Computed values

In experiments on Ba2NH (R-3m), a = 4.026, c = 20.493 Å (293 K, diffraction). According to DFT-PBEsol, Ba2NH (R-3m) has a density of 5.179 g/cc, a mean NN distance of 2.798 Å, an a-axis lattice constant of 3.968 Å, a cell parameter along the c axis of 20.44 Å and a mean bond length between the Ba site and its 6 nearest neighbours of 2.859 Å. According to DFT (LDA), hexagonal BeTiSi (#194) has a formation enthalpy of -0.59 eV atom⁻¹. According to r2SCAN+SOC, NbSiAs (P4/nmm) has an electronic DOS in a window of about ±0.2 eV centered on the Fermi energy of 0.181 states/eV per atom. According to PET-OMAD-S+D3(BJ) (machine-learned potential), HT-LiCoO2 ((10-10)-plane biaxial strain: -1%) has a strain energy per atom of 1.782 meV/atom and a mean in-plane stress σ∥ (positive = tensile) of -3.720 GPa. According to LDA (VWN), cubic BAs (+3% biaxial (001) strain at constant perpendicular cell length) has a mh* (harmonic average over directions) of 0.218 m_0. At the HSE06@PBE level, MgSO4 (I-4) shows a calculated min. direct gap of 7.447 eV. At the PET-OMat-S (machine-learned potential) level, Hf2NbCN2 (P3m1) shows a Voigt–Reuss–Hill shear modulus of 144.6 GPa, an E_VRH of 364.0 GPa, a second-order elastic constant C11 of 435.0 GPa, a second-order elastic constant C12 of 145.8 GPa, a second-order elastic constant C13 of 176.2 GPa and a second-order elastic constant C33 of 395.5 GPa. Measurements on unstrained CdS (hexagonal, P63mc) find an electron mass of 0.21 m_e. According to DFT (LDA), hexagonal CdS (#186) (in the CdSe lattice) has an average electron effective mass of 0.08 m_0. At the DFT-PBEsol level, CsCl-type LaCd (Pm-3m) shows a calculated band gap Eg of 0.00 eV. At the PET-OMat-S (machine-learned potential) level, zinc blende AlP (#216) shows a cell volume per atom of 20.9 A^3/atom. According to PET-OMAD-S (machine-learned potential), Mg3SbAs (C2/m) has a Debye temperature derived from elastic moduli of 269.1 K. Experimentally, CdSe (P63mc) has a volume of 28.05 Å³/atom (diffraction). According to PET-MAD-S 1.6 (machine-learned potential), wurtzite CdSe (P63mc) has a cell volume per atom of 28.8 A^3/atom.